compound  symmetry  system  theory  remark  result  measured
In6S5Te  -  free-standing 2D crystal, uniaxial strain of +1.5% parallel to the shortest primitive vector, no Poisson relaxation  DFT (PBEsol)  -  strain energy 0.917 meV/atom; in-plane uniaxial stress (+ tensile, − compressive) 0.864 N/m  -
InAlSe3  P63/mmc  -  SevenNet-0 (machine-learned potential)  -  atomic volume 25.0 Å³ per atom  -
trigonal As2Ge2Te5  P-3m1  +1.6% (0001) biaxial strain, out-of-plane dimension fixed  rev-vdW-DF2  -  average distance from each atom to its closest neighbor 2.940 Å; min. As–1NN distance 2.878 Å; d_max from As to its first coordination shell 3.055 Å  -
LaIrGe3  I4mm  +2% biaxial strain in the (001) plane, other dimensions held  r2SCAN+rVV10  -  computed Eg 0.00 eV  unstrained LaIrGe3 (I4mm): band gap 0 eV (a metal, no gap)
trigonal Al6As2PSb3  P3m1  +2.25% (0001) biaxial strain, out-of-plane dimension fixed  PBE0  -  computed min. direct gap 1.683 eV  -
cubic Eu2HfO6Ti  Fm-3m  -  PBE+U  -  formation enthalpy -3.64 eV per atom  -
hexagonal Al5Rh2  P6_3/mmc  +1.5% (10-10) biaxial strain, out-of-plane dimension fixed  DFT (PBEsol)  -  electronic density of states near the Fermi level (within about 0.4 eV) 0.180 states/eV per atom; strain energy 6.939 meV/atom; average in-plane normal stress (+ tensile, − compressive) 4.770 GPa  -
monoclinic C5Nb6  -  -  SevenNet-0 (machine-learned potential)  -  atomic volume 12.4 Å³ per atom  volume 12.00 Å³/atom (diffraction)
Ga2Al2N3As  P3m1  -  DFT (PBE)  -  atomic volume 13.8 Å³ per atom  -
MoZrN2  P-6m2  -  MACE-MPA-0 (machine-learned potential)  doubtful: it relaxed to a cell whose proportions differ from the given one's by over 8%; without LO-TO splitting  highest-frequency Γ mode without LO–TO splitting 461 1/cm  -
tetragonal O4PbRu  P-42_1m  (100) biaxial strain, ε = -1%  DFT (PBEsol)  doubtful: the average over energy may be far from the value at the Fermi level itself, and can even change the other way  electronic density of states near the Fermi level (within about 0.4 eV) 0.432 states/eV per atom  -
orthorhombic AlCo2Ni  Pmmm  -  EAM (force field)  doubtful: it relaxed to a cell whose proportions differ from the given one's by over 8%  min. optical phonon freq. at Γ (imag. as negative) 109.7 1/cm  -
MoVS3Se  P3m1  +1.5% uniaxial strain along [1-100], other dimensions held  vdW-DF2  -  electronic density of states near the Fermi level (within about 0.2 eV) 0.180 states/eV per atom; spin polarization near EF -52.16 %; maximum site-projected spin moment 0.942 μ_B  -
monoclinic zirconium disulphide (ZrS2)  P2_1/c  -  r2SCAN meta-GGA  -  computed Eg 0.89 eV  ZrS2 (1T, P-3m1): band gap 1.68 eV
Fe4BiP  P4mm  -  SCAN  -  electronic density of states near the Fermi level (within about 0.4 eV) 0.663 states/eV per atom; maximum site-projected spin moment 2.744 μ_B  -
orthorhombic NiSi2Ta  Pmn2_1  -  MACE-MPA-0 (machine-learned potential)  -  formation enthalpy -0.37 eV per atom  -
monoclinic manganese dichloride (MnCl2)  C2/m  -  LDA+U  -  maximum site-projected spin moment 4.615 μ_B  -
trigonal MoSTe3W  P3m1  uniaxial strain ε = -2% along [1-100]  HSE06@PBE  -  computed min. direct gap 1.199 eV  -
monoclinic Cl3Cs2I3Ni2  Cm  non-spin-polarized  r2SCAN meta-GGA  -  computed Eg 0.00 eV  -
cubic lanthanum hexaboride (LaB6)  Pm-3m  (001) biaxial strain, ε = +1.5%  PET-OMat-S (machine-learned potential)  -  strain energy 6.632 meV/atom; average in-plane normal stress (+ tensile, − compressive) 6.890 GPa  -
tetragonal Ca2NaO10Ta3  P4/mmm  -  MACE-MPA-0 (machine-learned potential)  -  min. optical phonon freq. at Γ (imag. as negative) -113.4 1/cm  -
Tm3Ni6Si2  Im-3m  -  DFT (PBE)  -  unit-cell edge length a 8.690 Å  -
rhombohedral Cu2MoS6Sn  R3  -  RPBE  -  electronic density of states near the Fermi level (within about 0.2 eV) 0.332 states/eV per atom  -
rhombohedral FeO3Sb  R3m  -  DFT (PBEsol)  not the ground state  computed Eg 0.00 eV  -
rhombohedral CGeSiSn  R3m  uniaxial strain ε = +1% along [0001]  MACE-MPA-0 (machine-learned potential)  -  strain energy 0.794 meV/atom; σ (uniaxial, tension positive) 1.333 GPa  -
trigonal GeMg4O8Si  P3m1  -  rigid-ion Morse (force field)  -  shear modulus (VRH average) 49.32 GPa; E_VRH 128.7 GPa; elastic stiffness coefficient c11 145.7 GPa; elastic stiffness coefficient c12 80.88 GPa; elastic stiffness coefficient c13 64.83 GPa; elastic stiffness coefficient c33 311.9 GPa  -
trigonal Cd3SeTe2  P3m1  uniaxial strain ε = -3.6% along [0001]  GW (G0W0 from PBE)  -  computed Eg 1.02 eV  -
rhombohedral InP2Tl  R3m  (11-20) biaxial strain, ε = +1%  DFT (PBE)  -  atomic volume 27.9 Å³ per atom  -
monoclinic GeO6Ti2  C2  -  DFT-LDA  doubtful  conduction-band effective mass 1.68 m_0  -
tetragonal In2NP  P4/mmm  -  DFT (PBEsol)  -  unit-cell edge length a 3.619 Å; c-axis length 5.096 Å; mass per unit volume 6.832 g/cc; average distance from each atom to its closest neighbor 2.548 Å  -
monoclinic cadmium selenogallate (CdGa2Se4)  C2  -  HSE06@PBE  -  computed Eg 2.29 eV  CdGa2Se4 (I-4): band gap 2.47 eV (powder, 295 K, diffuse reflectance)
rhombohedral Li2O6SbTa  R3  -  SCAN  -  orientationally averaged effective hole mass (harmonic average) 2.154 m_0  -